{"formula": "Sn₃Se₂Te", "sg": "#164", "case": "(0001) biaxial strain, ε = -1.5%", "xc": "DFT (PBE)", "remark": "without LO-TO splitting", "ω_max(Γ) [1/cm]": 150}
{"formula": "CdSn₂ZnO₄", "sg": "#44", "xc": "MACE-MPA-0 (machine-learned potential)", "remark": "without LO-TO splitting", "ω_max(Γ) [1/cm]": 516}
{"formula": "MgPbSe₂", "sg": "#160", "xc": "RPBE", "remark": "without LO-TO splitting", "ω_max(Γ) [1/cm]": 243}
{"formula": "tungsten(IV) telluride", "case": "free-standing 2D crystal", "xc": "DFT (PBEsol)", "remark": "without LO-TO splitting", "ω_max(Γ) [1/cm]": 247}
{"formula": "gallium monosulfide", "sg": "#166", "case": "+2.4% biaxial strain in (0001), no Poisson relaxation", "xc": "DFT (LDA)", "remark": "without LO-TO splitting", "ω_max(Γ) [1/cm]": 348, "experiment": "GaS (3R rhombohedral R-3m): highest zone-centre phonon 362 cm⁻¹ (film, Raman)"}
{"formula": "BiSbSe₃", "sg": "#160", "case": "+1% biaxial strain in (0001), no Poisson relaxation", "xc": "PBE+D3(BJ)", "remark": "without LO-TO splitting", "ω_max(Γ) [1/cm]": 188}
{"formula": "HfTeF2", "sg": "P4/mmm", "xc": "RPBE", "remark": "without LO-TO splitting", "ω_max(Γ) [1/cm]": 378}
{"formula": "CaMg₂Bi₂", "sg": "#164", "case": "[1-100] axis strained uniaxially by +0.5%", "xc": "DFT (r2SCAN)", "remark": "without LO-TO splitting", "ω_max(Γ) [1/cm]": 240}
{"formula": "In2GeSiO7", "sg": "Cm", "xc": "MACE-MPA-0 (machine-learned potential)", "remark": "without LO-TO splitting", "ω_max(Γ) [1/cm]": 1009}
{"formula": "ordered W₀.₅Mo₀.₅O₃", "sg": "#4", "case": "(001) biaxial strain, ε = +1.6%", "xc": "PET-MAD-S 1.6 (machine-learned potential)", "remark": "without LO-TO splitting", "ω_max(Γ) [1/cm]": 991}
{"formula": "tantalum(IV) selenide", "case": "free-standing 2D crystal, uniaxial Δa/a_0 = -0.75%, with a the shortest lattice vector", "xc": "DFT (r2SCAN)", "remark": "without LO-TO splitting", "ω_max(Γ) [1/cm]": 261}
{"formula": "germanium(II) selenide", "case": "free-standing 2D crystal, biaxial in-plane strain ε = +2%", "xc": "PW91", "remark": "without LO-TO splitting", "ω_max(Γ) [1/cm]": 228}